compound, space group, case, method, remark, result, lab value
Fe6AlGe, P4/mmm, (113) surface, r2SCAN meta-GGA, -, surface energy 2.09 J/m², -
HfTe4, "P4/mcc, tetragonal", -, r2SCAN+rVV10, -, bulk modulus 32 GPa, -
Sb(AsF6)(OH)Cl3, Pnma, -, HSE06 hybrid DFT, -, calculated band gap 4.48 eV, -
Ge3Te4, "R-3m, rhombohedral", -, r2SCAN+rVV10, -, shear modulus 8 GPa; Young's modulus 24 GPa, -
Sc4C3, I-43d, -, AFQMC on the volume (with the RPA's size correction), -, bulk modulus by AFQMC 121.7 GPa; volume by AFQMC 13.31 Å³ per atom; correction by AFQMC to the volume -0.3 %, bulk modulus 157 GPa
Ba3GaO5 (100) surface, "I4/mcm, tetragonal", -, r2SCAN meta-GGA, -, work function 2.51 eV, -
Ti2SnO6, "C2/m, monoclinic", -, r2SCAN meta-GGA, -, formation energy -2.76 eV per atom, -
nido-pentaborane, "I4mm, tetragonal", -, r2SCAN meta-GGA, -, shear modulus 2 GPa; Young's modulus 5 GPa, -
HfCu4Si2 (110) surface, "P42/mnm, tetragonal", -, r2SCAN meta-GGA, -, surface energy 1.83 J/m², -
In2Nb3S6, R32, -, r2SCAN meta-GGA, -, density 4.68 g/cm³; energy above competing phases 6 meV/atom; cohesive energy 4.91 eV/atom; states at Fermi level 0.27 per eV per atom, -
zinc-blende ZnS, F-43m, -, r2SCAN meta-GGA, -, bulk modulus 79 GPa, "bulk modulus 76.9 GPa (zincblende, experimental value quoted from literature)"
Ba3Rh7B2, "R-3m, rhombohedral", -, r2SCAN meta-GGA, -, bulk modulus 113 GPa, -
Ti5Sb, "C2/m, monoclinic", -, r2SCAN meta-GGA, -, density 5.58 g/cm³; energy above competing phases 79 meV/atom; cohesive energy 4.54 eV/atom; states at Fermi level 0.78 per eV per atom, -
Y3TcO7, "Amm2, orthorhombic", -, HSE06 hybrid DFT, -, calculated band gap 1.91 eV, -
NiCuAl (130) surface, "Cmcm, orthorhombic", spin-restricted, r2SCAN meta-GGA, -, surface energy 2.00 J/m², -
BaGaF5, "P212121, orthorhombic", -, r2SCAN meta-GGA, -, density 5.14 g/cm³; energy above competing phases -77 meV/atom; cohesive energy 4.85 eV/atom, -
HfMn6Sn6, "P6/mmm, hexagonal", -, "r2SCAN+DMFT at 600 K with a fixed double counting, paramagnetic", -, paramagnet's gap by DMFT 0.0 eV; largest instantaneous local moment along one axis by DMFT 3.18 μB; paramagnet's largest lasting local moment along one axis by DMFT 2.80 μB, -
half-Heusler ScRhTe, -, -, r2SCAN meta-GGA, -, bulk modulus 121 GPa, -
Mg3NiO4, "Pm-3m, cubic", transition: Néel, "r2SCAN+U fit to orders, Monte Carlo", -, Néel temperature by the fit to orders 347 K, -
orthorhombic BaSi2, Pnma, -, r2SCAN meta-GGA, -, shear modulus 21 GPa; Young's modulus 51 GPa, -
La2C2F, "C2/c, monoclinic", -, r2SCAN+rVV10, -, shear modulus 26 GPa; Young's modulus 68 GPa, -
magnesium cobalt hydride, "I4mm, tetragonal", -, r2SCAN meta-GGA, -, net magnetic moment 0.00 μB per atom, -
NaInSe2 (10-14) surface, "R-3m, rhombohedral", -, r2SCAN meta-GGA, -, surface energy 0.27 J/m², -
Ge3TeSe2, "P3m1, trigonal", -, r2SCAN+rVV10, -, net magnetic moment 0.00 μB per atom, -
beta-Ga2O3, C2/m, -, r2SCAN meta-GGA, -, formation energy -2.09 eV per atom, formation enthalpy -259.9 kcal/mol (298 K)
Rb2Ba6Sb5HO, "I4/mcm, tetragonal", -, r2SCAN meta-GGA, -, volume 37.2 Å³ per atom, -
ScGa(BO3)2, "R-3, rhombohedral", -, r2SCAN meta-GGA, -, volume 9.3 Å³ per atom, -
Sc2GeTe4, "C2/m, monoclinic", -, r2SCAN meta-GGA, -, formation energy -1.00 eV per atom, -
Mn6Fe7 (01-12) surface, "R-3m, rhombohedral", -, r2SCAN meta-GGA, -, surface energy 2.05 J/m², -
lacroixite (NaAl(PO4)F), -, -, HSE06 hybrid DFT, -, calculated least direct gap 7.84 eV, -
Ti2Co3Pt3, "Pmmm, orthorhombic", -, r2SCAN meta-GGA, -, bulk modulus 215 GPa, -
KLiBeF4 (0001) surface, "P63, hexagonal", -, r2SCAN meta-GGA, may be polar, surface energy 0.52 J/m², -